{"compound": "Sr4SnSe5", "space_group": "R-3m", "method": "DFT-PBEsol", "stiffness matrix element C13 [GPa]": 34.30, "stiffness matrix element C33 [GPa]": 74.52, "stiffness matrix element C44 [GPa]": 39.22, "Voigt-Reuss-Hill Poisson ratio ν_VRH": 0.248, "vL (polycrystal) [km s⁻¹]": 4.162, "transverse elastic wave velocity in the polycrystal [km s⁻¹]": 2.408}
{"compound": "MgSnSeO6", "space_group": "P312", "method": "PBEsol+D3", "formation energy [eV per atom]": -1.34}
{"compound": "TaTiNi2Ge4", "space_group": "P4mm", "system": "at 10 GPa", "method": "DFT (LDA)", "DOS near EF (about ±0.2 eV) [states/eV per atom]": 0.735, "largest single-site spin moment (m_max) [Bohr magnetons]": 0.000}
{"compound": "ordered Ga0.5Al0.5P", "space_group": "R3m", "system": "-0.75% biaxial strain in the (0001) plane", "method": "PET-OMAD-S (machine-learned potential)", "atomic volume [Å³ per atom]": 20.1}
{"compound": "ceria (CeO2)", "space_group": "Fm-3m", "system": "-4.5% biaxial strain in the (110) plane, other dimensions held", "method": "DFT-HSE06", "computed electronic band gap [eV]": 3.83, "experiment": "unstrained CeO2 (fluorite, Fm-3m): band gap 3.2 eV (single crystal, UV-visible absorption)"}
{"compound": "Pb2SnI6", "space_group": "R-3m", "method": "DFT (LDA)", "bulk modulus B [GPa]": 17}
{"compound": "ordered In0.5GaAl0.5NSb", "space_group": "Pm", "method": "DFT-r2SCAN", "lowest Γ-point phonon frequency excluding acoustic modes (imaginary reported as negative) [cm⁻¹]": 39.92}
{"compound": "CsRbSe", "space_group": "P4/nmm", "method": "DFT-HSE06", "atomic volume [Å³ per atom]": 43.4}
{"compound": "Y2AuAg3", "space_group": "P4mm", "method": "mBEEF", "remark": "doubtful: it includes the strain energy of another functional's geometry", "formation energy [eV per atom]": -0.57}
{"compound": "W2IrPt", "space_group": "P4/mmm", "method": "MS2", "computed electronic band gap [eV]": 0.00}
{"compound": "Ga2AlAsN2", "space_group": "P3m1", "method": "PET-MAD-S 1.6 (machine-learned potential)", "stiffness matrix element C44 [GPa]": 61.67, "Voigt-Reuss-Hill Poisson ratio ν_VRH": 0.305, "empirical-model Hv [GPa]": 8.783, "vL (polycrystal) [km s⁻¹]": 6.293, "transverse elastic wave velocity in the polycrystal [km s⁻¹]": 3.330, "θD from elastic constants [K]": 457.5}
{"compound": "Hf4SnPN2", "space_group": "P-6m2", "method": "DFT-PBEsol", "formation energy [eV per atom]": -1.35}
{"compound": "SrPbF6", "space_group": "R-3", "method": "QSGW", "computed electronic band gap [eV]": 8.13}
{"compound": "Na3AgCl3Br", "space_group": "Pm-3m", "method": "PET-MAD-S 1.6 (machine-learned potential)", "enthalpy of mixing ΔH_mix from the Pm-3m end members Na4Cl3Br and Ag4Cl3Br [meV/atom]": 3.268, "Voigt-Reuss-Hill Poisson ratio ν_VRH": 0.304, "vL (polycrystal) [km s⁻¹]": 3.940, "transverse elastic wave velocity in the polycrystal [km s⁻¹]": 2.089, "θD from elastic constants [K]": 244.8}
{"compound": "ordered BaSn0.5Ge0.5O3", "space_group": "P21", "method": "DFT-PBEsol", "average electronic part of the relative permittivity": 3.577, "static refractive index n(0) averaged over directions": 1.891}
{"compound": "HgAlSBr", "space_group": "P3m1", "method": "vdW-DF3-opt2", "remark": "without LO-TO splitting", "highest Γ-point phonon frequency [cm⁻¹]": 496}
{"compound": "V3Cr2W7", "space_group": "Immm", "method": "SevenNet-0 (machine-learned potential)", "G_VRH [GPa]": 34.12, "isotropic Young's modulus in the Voigt–Reuss–Hill (VRH) scheme [GPa]": 98.20, "highest Gamma-point phonon wavenumber of the calculated cell [cm⁻¹]": 220.8, "enthalpy of mixing ΔH_mix from the Fm-3m end members VW3 and VCr3 [meV/atom]": -60.34, "Voigt-Reuss-Hill Poisson ratio ν_VRH": 0.439, "vL (polycrystal) [km s⁻¹]": 4.651}
{"compound": "ordered AlP0.2Sb0.8", "space_group": "R3m", "system": "at 3 GPa", "method": "DFT-PBEsol", "atomic volume [Å³ per atom]": 26.2}
{"compound": "SrCoSi", "space_group": "P4/nmm", "method": "DFT-PBEsol", "bulk modulus B [GPa]": 40}
{"compound": "Cs2PdBr3Cl", "space_group": "Amm2", "method": "DFT-HSE06", "computed direct band gap [eV]": 2.970}
{"compound": "Hf5Cu", "space_group": "P4/mmm", "method": "DFT-PBEsol", "stiffness matrix element C33 [GPa]": 156.0, "stiffness matrix element C44 [GPa]": 69.54, "Voigt-Reuss-Hill Poisson ratio ν_VRH": 0.306, "vL (polycrystal) [km s⁻¹]": 3.726, "transverse elastic wave velocity in the polycrystal [km s⁻¹]": 1.968, "θD from elastic constants [K]": 242.2}
{"compound": "Mg3Y", "space_group": "Pm-3m", "method": "DFT-PBEsol", "remark": "without LO-TO splitting", "highest Γ-point phonon frequency [cm⁻¹]": 229}
{"compound": "KCuO", "space_group": "I4/mmm", "system": "+3% biaxial strain in the (001) plane", "method": "r2SCAN+D3(BJ)", "computed direct band gap [eV]": 1.597}
{"compound": "CoIr3Sb4Se4", "space_group": "R3", "system": "on the lattice of CoIr3Sb4Te4", "method": "DFT-HSE06", "average nearest-neighbor distance [Å]": 2.633, "avg. NN distance at the Se site (4 neighbors) [Å]": 2.644}